According to LDA, CaMnAl6 (P4/mmm) (remark: without LO-TO splitting) has a maximum zone-center phonon frequency (no LO-TO splitting) of 396 1/cm. In the lab, unstrained MnSi0.5Ge0.5 (alloy, B20 cubic chiral, P213) shows a saturation moment per atom of 0.5 μB (high-field magnetization). At the GGA-PBEsol level, ordered MnSi0.5Ge0.5 (P21) (under biaxial strain of -1.6% in the (001) plane) shows a magnetic moment per atom of 0.48 μB per atom.